| Formula | Symmetry | Case | Theory | Remark | Result | measured |
|---|---|---|---|---|---|---|
| Cd1 Cl2 H2 O2 Sr1 | P3m1, no. 156 | - | r2SCAN meta-GGA | doubtful | directionally averaged hole effective mass (harmonic mean) 3.071 m₀ | - |
| SOF2 | P1 | - | rVV10 | doubtful | lattice constant a 3.969 angstrom; cell parameter along the b axis 4.515 angstrom; c-axis lattice parameter 4.582 angstrom | - |
| Nb1 Ru2 Ta2 W1 | Cmmm, no. 65 | - | HSE06 hybrid DFT | without LO-TO splitting | maximum zone-center phonon frequency (no LO-TO splitting) 243 cm^-1 | - |
| post-perovskite MgGeO3 | - | +2.25% [010] uniaxial strain, lateral dimensions fixed | GGA-PBEsol | - | ε(0) 25.6 | unstrained MgGeO3 (Pbca): static permittivity = 6.8 (polycrystal, microwave dielectric measurement) |